Calculated properties

In the lab, S2 Sn1 (R-3m) shows a = 3.64, c = 53 Å (rhombohedral R-3m). We ran r²SCAN+rVV10 on S2 Sn1 (R-3m) and found that its unit-cell parameter a is 3.663 angstrom and its length of lattice vector c is 53.67 angstrom.
When Mo1 Nb2 Ru9 (P4/mmm) is calculated with r2SCAN, the unit-cell parameter a is 3.856 angstrom and the length of lattice vector c is 11.59 angstrom.
When Cu substituting for Fe in CaIrFeGe2 (I-4m2) (1 in 5) is calculated with r2SCAN, the unit-cell parameter a is 4.063 angstrom, the length of lattice vector c is 10.65 angstrom, the avg. dopant–NN distance (4 neighbors) is 2.434 angstrom and the lattice volume change on a per-atom basis is -0.002 %.
We ran HSE06 on Y substituting for Nb in Nb2O5 (C2/m) (1 in 8) and found that its unit-cell parameter a is 9.110 angstrom, its b is 6.614 angstrom, its avg. dopant–NN distance (5 neighbors) is 2.182 angstrom and its lattice volume change on a per-atom basis is 12.26 %.
When the point defect W_In in chalcopyrite AgInS2 (1 in 8) is calculated with r2SCAN, the unit-cell parameter a is 5.863 angstrom, the length of lattice vector c is 11.34 angstrom, the avg. dopant–NN distance (4 neighbors) is 2.301 angstrom and the lattice volume change on a per-atom basis is -0.921 %.
We ran PBEsol on the point defect In_Zn in Co1 Ir2 Zn1 (Cm) (1 in 9) and found that its unit-cell parameter a is 4.679 angstrom, its b is 2.703 angstrom, its length of lattice vector c is 8.535 angstrom, its avg. dopant–NN distance (12 neighbors) is 2.737 angstrom and its lattice volume change on a per-atom basis is 1.232 %.
We ran r2SCAN on Si1 Y2 Zn1 (C2/m) and found that its unit-cell parameter a is 6.865 angstrom, its b is 6.865 angstrom, its length of lattice vector c is 3.716 angstrom, its theoretical density is 5.145 g/cm³, its ⟨dNN⟩ is 3.056 angstrom and its mean bond length at the Si site for 8-fold coordination is 3.057 angstrom.
Experimentally, I1 N1 Th1 (P4/nmm) has a = 4.107, c = 9.242 Å. We ran r²SCAN+D3(BJ) on I1 N1 Th1 (P4/nmm) and found that its unit-cell parameter a is 4.108 angstrom, its length of lattice vector c is 9.315 angstrom, its theoretical density is 7.881 g/cm³, its ⟨dNN⟩ is 2.737 angstrom and its average layer-to-layer distance is 9.315 angstrom.